At the r2SCAN level, CoMn (Pm$\bar{3}$m, No. 221) shows a density of states within about 0.2 eV of the Fermi energy of 0.770 states/eV per atom, a mean Fermi velocity ⟨v$_F$⟩ of 3.510 10⁵ m/s, a spin polarization near the Fermi level of 81.14 %, a G$_{VRH}$ of 113.3 GPa, an E$_{Hill}$ of 286.3 GPa and an elastic constant C$_{11}$ of 316.7 GPa.
At the LDA (VWN) level, CdHg$_3$O$_6$Zn$_2$ (P3m1, No. 156) (under 6 GPa pressure) shows a calculated band gap of 0.00 eV.
According to r2SCAN, Pt has a cell volume per atom of 15.4 Å³/atom. When it is measured, the volume is 15.08 Å³/atom (diffraction).
According to MACE-MPA-0 (machine-learned potential), Mo$_3$N$_4$Ti (P$\bar{6}$m2, No. 187) (uniaxially strained by +1.6% along [11$\bar{2}$0]) has a cell volume per atom of 10.0 Å³/atom.
According to PBEsol, Ge$_3$MgO$_6$Zn$_2$ (P3m1, No. 156) (remark: doubtful: it includes the strain energy of another functional's geometry) has an E$_f$ of -1.25 eV atom⁻¹.
According to r2SCAN0, wurtzite AlAs (P63mc) has a calculated band gap of 3.32 eV. Experiment gives AlAs (zinc blende, F-43m) a band gap of 2.2 eV (300 K).
According to PBEsol, Al$_3$BN$_4$ (P$\bar{4}$3m, No. 215) has a static ε$_r$ of 9.8.
At the PBE level, Mn$_6$O (P$\bar{3}$1m, No. 162) (uniaxially strained by +0.5% along [0001]) shows a cell volume per atom of 10.2 Å³/atom.
According to PBE, CoFeP (Amm2, No. 38) has an E$_f$ of -0.52 eV atom⁻¹.
According to PET-MAD-S 1.6 (machine-learned potential), Lu$_4$N$_3$P (Pm$\bar{3}$m, No. 221) has a cell volume per atom of 15.3 Å³/atom.
At the r2SCAN level, Li2TiTeO6 (R3) shows a cell volume per atom of 9.8 Å³/atom.
At the PBEsol level, CaFe2TiO6 (R3) shows a maximum spin magnetic moment on a single atom of 3.592 μB.
According to PBE+U, Cr2TlO5 (Pmn21) has an E$_f$ of -1.68 eV atom⁻¹.
According to PBEsol, ordered Cd$_{0.5}$Zn$_{0.5}$S (Cm, No. 8) has a directionally averaged hole effective mass (harmonic mean) of 0.376 m0.
According to r2SCAN, kyanite (Al$_2$O$_5$Si) (P$\bar{1}$, No. 2) (uniaxially strained by -3% along [001]) has a calculated E$_g$ (direct) of 6.885 eV. When unstrained Al2O5Si (kyanite, P-1) is measured, the band gap is 9.4 eV (300 K, normal-incidence specular reflectance).
According to LDA, a sheet of ZrTiSnTe6 has a density of states within about 0.2 eV of the Fermi energy of 0.405 states/eV per atom.
At the PBEsol level, monoclinic HNaO (uniaxially strained by +1.5% along [010]) shows a cell length a of 3.403 Å, a unit-cell parameter b of 3.430 Å, a lattice parameter c of 5.669 Å, a mass density of 2.095 g/cm3, a mean nearest-neighbor separation of 1.426 Å and a shortest Na–neighbor distance in the first coordination shell of 2.309 Å. When unstrained HNaO (Cmcm) is measured, the density is 2.03 g/cm³.
At the PBE level, LaO$_3$Y (P3m1, No. 156) shows a cell volume per atom of 15.2 Å³/atom.
At the AM05 level, ordered InP$_{0.2}$As$_{0.8}$ (I$\bar{4}$m2, No. 119) (remark: doubtful: it includes the strain energy of another functional's geometry) shows an E$_f$ of -0.21 eV atom⁻¹.
At the r2SCAN level, AlN$_5$Sc$_3$Y (R3m, No. 160) shows a CBM effective mass of 0.28 m0.
At the PBEsol level, CHf$_4$N$_3$ (Cmmm, No. 65) (uniaxially strained by -3% along [100]) shows a cell volume per atom of 11.4 Å³/atom.
At the SCAN level, AlAs$_2$Ga$_2$Sb (Cm, No. 8) (+2% equibiaxial strain in (001)) shows a calculated band gap of 0.63 eV.
According to AM05, Mn$_2$PdZn (P4/mmm, No. 123) (+2.4% biaxial (001) strain at constant perpendicular cell length) (remark: not the ground state) has a calculated band gap of 0.00 eV.
At the PET-OMat-S (machine-learned potential) level, ordered Ga$_{0.75}$Al$_{0.25}$N (P$\bar{4}$3m, No. 215) (+3% biaxial (110) strain at constant perpendicular cell length) shows an energy relative to the unstrained structure of 26.23 meV per atom and a direction-averaged in-plane stress σ$_{ip}$ (positive for tension) of 11.41 GPa.